Q: What does optB88-vdW give for sulfur-site arsenic in WSSe in P-3m1 (1 out of 8) (remark: doubtful: it includes the strain energy of another functional's geometry)?
A: The ΔE_sub is 2.11 eV.

When Nb3Sn (Pm-3n) is measured, the volume is 18.42 Å³/atom (diffraction).
Q: What does r2SCAN+rVV10 give for A15 Nb3Sn?
A: The volume per atom is 18.8 A^3/atom.

Task: estimate the HSE06 result for ordered Ta0.75Nb0.25NO in Cm.
Answer: computed maximum gap around the Fermi energy 3.150 eV and computed gap between the highest occupied and lowest unoccupied levels 3.150 eV

Task: estimate the PBE result for a (100)-oriented BaFe2P2O8 surface in P-1 (t_film = 8.1 Å).
Answer: largest atomic spin magnetic moment 3.568 Bohr magnetons

Q: What does PBE give for Na2ClF in P4/mmm?
A: The bulk modulus K is 30 GPa.

Q: What does rSCAN give for a (101)-oriented LaCo2As2 surface in I4/mmm (t_film = 3.8 Å)?
A: The computed band gap is 0.00 eV.

Q: What does PBE give for a neutral Sb vacancy (site 5 of 7) in Ga4Al3Sb7 in Cm (42-atom cell)?
A: The computed gap between the highest occupied and lowest unoccupied levels is 0.000 eV.

Task: estimate the PBEsol result for a neutral vacancy on the germanium sublattice in ordered Sn0.5Ge0.5O2 in Pnc2 (supercell of 24 atoms).
Answer: total spin magnetic moment of the cell 4 Bohr magnetons and largest atomic spin magnetic moment 0.468 Bohr magnetons

Task: estimate the SevenNet-l3i5 (machine-learned potential) result for Ge3Si5 in Cm.
Answer: ΔHf 0.00 eV per atom

Task: estimate the PET-OMat-S (machine-learned potential) result for Sc2Nb2AuAg in Cm.
Answer: lowest optical phonon frequency at Γ (imaginary shown as negative) 58.90 1/cm

Task: estimate the PBEsol result for K4CdP2 in R-3m.
Answer: volume per atom 35.1 A^3/atom

Task: estimate the LDA result for a (010)-oriented Ti2N2O surface in Cmc21 (t_film = 12.0 Å).
Answer: E_vac − E_CBM 3.00 eV